DFT results

Crystal, Symmetry, Case, Functional, Remark, Result, experiment
Li2ZrN2, P-3m1, -, DFT-PBE, -, computed minimum direct band gap 2.377 eV, -
orthorhombic Nb₄CN₃, "Amm2, No. 38", Amm2-type ordering, DFT-PBEsol, doubtful: it includes the strain energy of another functional's geometry, relative energy E_rel (reference: Cmm2 ordering) -1.779 meV atom⁻¹, -
tetragonal MnPtAl₄, "I4/mmm, No. 139", -, SevenNet-0 (machine-learned potential), -, mean atomic volume 16.3 Å3/atom, -
cubic Hg₃As₂ (mercury(II) arsenide), "Pn-3m, No. 224", -, DFT (r2SCAN), -, density of electronic states g(E) within roughly 0.2 eV on either side of the Fermi level 0.459 states/eV per atom, -
fcc copper, -, -, DFT (r2SCAN), -, bulk modulus B_0 164 GPa, bulk modulus = 140 GPa (fcc)
orthorhombic CaCo₂O₄, "Cmcm, No. 63", -, PET-OMat-S (machine-learned potential), -, total-energy difference E − E_Pnma 64.70 meV atom⁻¹, -
rhombohedral In₄AlN₃As₂, "R3m, No. 160", -, DFT-PBE, -, unit-cell parameter a 3.740 Å; c-axis lattice parameter 48.29 Å; density 5.776 g cm⁻³; average nearest-neighbour interatomic distance 2.241 Å, -
orthorhombic WB₄ (tungsten tetraboride), "Immm, No. 71", "+1.5% (001) biaxial strain, out-of-plane dimension fixed", DFT-PBEsol, without LO-TO splitting, top zone-centre optical mode 852 1/cm, -
cubic ZrPtGe, "F-43m, No. 216", -, DFT-PBEsol, -, mean atomic volume 19.2 Å3/atom, "ZrPtGe (Pnma): volume = 16.91 Å³/atom (295 K, diffraction)"
tetragonal Ca₂Ni₆P₅, "I4/mmm, No. 139", uniaxially strained by +1.5% along [001], DFT-PBEsol, -, mean atomic volume 13.4 Å3/atom, -
trigonal CoCu, "P3m1, No. 156", "biaxial ε_∥ = -1.5%, (0001) plane", optB88-vdW, -, net magnetic moment μ 0.76 μ_B/atom, -
Ca4BiAs, I4mm, at 2 GPa, DFT (r2SCAN), -, lowest ω_opt(Γ) (< 0 if imaginary) 75.26 1/cm, -